First-principles data

According to MACE-MPA-0+D3(BJ) (machine-learned potential), Mg4SnSiO8 (space group F-43m, No. 216) has a formation energy from the elements of -2.72 eV/atom. At the PBEsol level, ZnCd3S4 (space group P-43m) shows a θD from elastic constants of 244.7 K. At the PBE level, a (0001)-oriented surface of Mo3TlTe3 (space group P6_3/m, No. 176) (4.6 Å slab) shows a surface energy γ of 0.74 J m-2. According to PBE, Mg-site Ag (AgMg) (site 1 of 3) in Mg7Ti (space group P-6m2, No. 187) (sublattice concentration 1/21) has a substitution energy of -0.31 eV. At the PBEsol level, a neutral vacant O site (VO) in Cu2O (space group P4_2/nnm, No. 134) (biaxial ε∥ = +0.8% on (001), 24 atoms/cell) shows a mean outward NN displacement Δr around the defect of -0.325 Å and a max. displacement of host atoms of 0.326 Å. According to PBE, a (010)-oriented surface of GeSiO4 (space group Cmmm, No. 65) (15.3 Å slab) (remark: doubtful: it includes the strain energy of another functional's geometry) has a surface energy γ of 0.94 J m-2. In experiments on CuCl2 (C2/m), the volume is 21.92 Å³/atom (diffraction). According to MACE-MPA-0+D3(BJ) (machine-learned potential), tolbachite (CuCl2) has an atomic volume of 22.0 Å³/atom. At the PET-OMAD-S+D3(BJ) (machine-learned potential) level, CsK3Se5S (space group P1) shows a formation energy from the elements of -0.87 eV/atom. According to HSEsol, SnSi5Ge6 (space group Pm, No. 6) has a calculated largest eigenvalue gap in the neighborhood of the Fermi level of 0.831 eV and a calculated E_LUMO − E_HOMO of 0.831 eV. At the PBE level, Si substituting for N (next to 3 Al and 1 Ga) in Ga4AlN3P2 (space group Cm) (1 in 9) (remark: doubtful: it includes the strain energy of another functional's geometry) shows a substitution energy of 2.67 eV. In experiments on CoPt (P4/mmm), the volume is 13.34 Å³/atom (diffraction). According to PBE, fct CoPt has an atomic volume of 13.5 Å³/atom. According to LDA, a neutral Sn-on-Se antisite (SnSe) (site 3 of 4) in a sheet of Sn2GeS2Se4 (27 atoms/cell) has an electron affinity (EA) of 5.13 eV. According to r²SCAN, a (010)-oriented surface of Fe2Co2PtNi (space group Amm2, No. 38) (5.5 Å slab) has a work function φ of 4.59 eV. According to PBE, the (10-10) surface of wurtzite InN (space group P63mc) (9.1 Å film) has an ionisation energy of 4.97 eV. According to PBEsol, Mn2Nb2O7 (space group C2/m, No. 12) (remark: not the ground state) has a magnetization M of 0.91 μ_B/atom. According to PBEsol, a (110) film of CsCl (about 14 Å thick, with I for the outermost Cl) has an ionisation energy of 5.04 eV.